Calculated properties

Experimentally, Ba2MnMoO6 (Fm-3m) at ambient pressure has a = 8.163 Å (1.5 K, high-resolution neutron powder diffraction). PBEsol gives Ba2MnMoO6 (Fm-3m) (P = 10 GPa) (remark: doubtful) a cell parameter a of 7.742 Å, a crystal density of 7.466 g/cm^3, a mean nearest-neighbour distance of 2.084 Å and a mean bond length between the Mn site and its 6 nearest neighbours of 1.916 Å.

HSE06 predicts that KVF2Cl2 (P4/mmm) has a largest on-site spin moment of 1.862 Bohr magnetons.

PBEsol gives Y2CuGe6 (Amm2) (-1% uniaxial strain parallel to [010]) a volume of 18.8 Å^3/atom.

MACE-MPA-0 (machine-learned potential) predicts that Ta3TiMo2Pt2 (I4mm) has a formation energy of -0.44 eV per atom.